CsHI2 (I4/mcm) by MACE-MPA-0 (machine-learned potential) => ΔE_f -0.9 eV/atom
cobalt(II) pyrophosphate (C2/m) by GGA-PBEsol => volume per atom 11 Å3/atom [experiment: volume 11.36 Å³/atom (298 K, diffraction)]
GeCu2O4 (Fddd) by r²SCAN => largest local magnetic moment (spin contribution) 0.687 μ_B [experiment: GeCu2O4 (I41/amd): ordered moment 0.89 μB (for Cu, roughly, at 2 K, by neutron diffraction, on a powder)]
TaTi2Ge2Si4 (C222) by GGA-PBEsol => lowest optical-branch frequency at the BZ center (negative for an imaginary mode) 112.9 cm-1, λ_e-ph 0.241, average distance an electron travels between collisions at 300 K 13.88 nm
Ca4LiB3N6 (Im-3m) by GGA-PBEsol => lowest optical-branch frequency at the BZ center (negative for an imaginary mode) 138.8 cm-1, average κ_L at 300 K 4.547 W m-1 K-1, average lattice thermal conductivity of the isotopically pure crystal at 300 K 4.593 W m-1 K-1
AlIn2P2As (I-4m2), at 1 GPa by PET-OMAD-S (machine-learned potential) => volume per atom 24 Å3/atom
AlB2-type ScB2 (P6/mmm), +3% uniaxial strain along [0001], other dimensions held by OFR2 => computed band gap 0.0 eV [experiment: unstrained ScB2 (P6/mmm): band gap 0 eV (a metal, no gap)]
CuPtBa (P-6m2) by MGGAC => D(E) averaged from about 0.2 eV below to about 0.2 eV above E_F 0.364 states/eV per atom, mean Fermi speed 6.474 10⁵ m/s
Al3B2As5 (I-4m2) by r²SCAN => a-axis length 3.727 angstrom, cell parameter along the c axis 27.32 angstrom, crystal density 4.176 g/cm³, mean nearest-neighbor separation 2.291 angstrom
BeHg2MgTe4 (P-4m2) by r²SCAN => volume per atom 32 Å3/atom
B8 aluminium arsenide, +1% uniaxial strain along [0001] by GFN1-xTB (tight binding) (remark: doubtful: it relaxed to a cell whose proportions differ from the given one's by over 8%; without LO-TO splitting) => ω_max(Γ) 278 cm-1 [experiment: unstrained AlAs (zinc blende, F-43m): highest zone-centre phonon 363 cm⁻¹ (Raman)]
Sc2NbZn (P4/mmm), -2.4% biaxial strain in the (100) plane by PET-OMat-S (machine-learned potential) => lowest optical-branch frequency at the BZ center (negative for an imaginary mode) 119.4 cm-1
CoZnSi (P21/m) by MACE-MPA-0 (machine-learned potential) (remark: without LO-TO splitting) => ω_max(Γ) 408 cm-1
ZnCd2Se3 (Cm) by Hartree-Fock => volume per atom 29 Å3/atom
Na2RbBN2 (I4/mmm) by GGA-PBEsol => lowest optical-branch frequency at the BZ center (negative for an imaginary mode) 77.46 cm-1, mean electronic dielectric constant ε_∞ 3.375, average κ_L at 300 K 2.834 W m-1 K-1, 300 K lattice thermal conductivity (LTC) transverse to the c axis 3.089 W m-1 K-1, lattice thermal conductivity parallel to c (300 K) 2.326 W m-1 K-1, average lattice thermal conductivity of the isotopically pure crystal at 300 K 2.835 W m-1 K-1
AlCu2Ca (R-3m) by rev-vdW-DF2 (remark: doubtful: it includes the strain energy of another functional's geometry) => ΔE_f -0.3 eV/atom
Mg3K2GeP4 (C222) by DD-r2SCANH => computed band gap 2.0 eV
hafnium disulphide (R-3m), at 0.5 GPa by DD-r2SCANH => computed direct band gap 3.070 eV
MgRbP3O6 (R3) by r2SCAN+D3(BJ)-ATM => m_h* (harmonic average over directions) 1.765 mₑ
GaCu3Ba2 (Pmm2) by BEEF-vdW => D(E) averaged from about 0.2 eV below to about 0.2 eV above E_F 0.660 states/eV per atom
Ba2GaTaO6 (P4/mmm) by GGA-PBEsol (remark: doubtful) => effective mass of electrons 0.41 mₑ
LiCd2GaS4 (I-42m) by LDA => volume per atom 22 Å3/atom
ScIn2AlN4 (Amm2), at 15 GPa by PBEsol on HSE06 bands + spin-orbit coupling => spherically averaged electron mobility μ_n (300 K) 688.5 cm²/(V s), μ_p at 300 K (isotropic average) 15.15 cm²/(V s)
Zn3CdMg2Te6 (P3m1) by DD-r2SCANH => computed band gap 2.5 eV
Ru2Nd2GeSi (P4mm), at 4 GPa by CHGNet 0.3.0 (machine-learned potential) (remark: without LO-TO splitting) => ω_max(Γ) 241 cm-1
SnGaCu2Sr (Imm2) by HSE => lowest optical-branch frequency at the BZ center (negative for an imaginary mode) 63.31 cm-1
Mg2BeP2 (P3m1) by GGA-PBEsol (remark: doubtful: two programs disagree under PBEsol) => computed band gap 1.0 eV
In4AuCo (P4/mmm) by HSE => ΔE_f 0.0 eV/atom
magnesium boronitride (P4/mmm) by r²SCAN (remark: without LO-TO splitting) => ω_max(Γ) 1777 cm-1
MoAl2Sr2BaO9 (P-3m1) by GGA-PBEsol => Voigt–Reuss–Hill shear modulus 98.92 GPa, E_VRH 247.6 GPa, c11 325.4 GPa, c12 99.54 GPa, c13 75.08 GPa, c33 343.9 GPa
InGeTe3 (P-31m) by rVV10 => ΔE_f -0.2 eV/atom
rhombohedral perovskite potassium niobium oxide, -1% biaxial strain in the (11-20) plane by HSE => computed band gap 3.5 eV